DFT results

wolframite-type MgWO4 (space group P2/c) / r2SCAN / shear modulus 67.1 GPa / Young's modulus 175 GPa / Poisson ratio 0.30 / density 6.89 g/cm³ / hydrostatic bulk modulus 148 GPa / universal anisotropy index 1.1 [experimental value: density 6.89 g/cm³, bulk modulus 144 GPa (single crystal, high-pressure single-crystal diffraction of Macavei and Schulz)]